Computed values

Crystal; Symmetry; Case; lab value; Functional; Calculated energy band gap [eV]
Ga2TeSe; R3m, no. 160; sheet, 2-layer slab; GaTe0.5Se0.5 (alloy, monoclinic, C2/m): band gap = 1.8 eV (nanostructure, photoluminescence); HSE06@PBE; 1.58
CdSe; -; (110) film, about 8 Å thick, with Te for the outermost Se; -; LDA; 0.00
InS (indium(II) sulfide); P63/mmc, no. 194; sheet, 2-layer slab; bulk InS (β, orthorhombic, Pnnm): band gap = 2.07 eV (indirect); PBE+D3(BJ); 1.40
ZrTiO4 (zirconium titanate); I-4m2, no. 119; -; ZrTiO4 (alloy, Pbcn): band gap = 3.65 eV (diffuse reflectance at room temperature); HSE03; 3.53
BiInI2Br4; P1; -; -; PBE0@PBE; 3.48
WTiSi4; Amm2, no. 38; (010) surface, thickness t = 6.7 Å; -; RPBE; 0.00
Cd5S4Se; Imm2, no. 44; (100) surface, thickness t = 4.2 Å; -; r²SCAN; 2.45
GeSi2C2Sn; Cm, no. 8; (010) surface, thickness t = 7.0 Å; -; GGA-PBEsol; 0.22
SnS2 (tin(IV) sulfide); Fd-3m, no. 227; -; SnS2 (P-3m1): band gap = 2.28 eV (single crystal, p-type, halogen-free vapor transport, 5% excess sulfur); HSE06@PBE; 1.93
Rb2CO3 (dirubidium carbonate); P63/mcm, no. 193; (10-11) surface, thickness t = 4.1 Å; -; PBE0@PBE; 4.88
α-aluminium arsenate; -; -; -; LDA; 3.76
Ga5P3As2; R3m, no. 160; (11-20) surface, thickness t = 5.9 Å; bulk GaAs0.4P0.6 (alloy, F-43m): band gap = 2.1 eV (300 K); HSE03; 0.86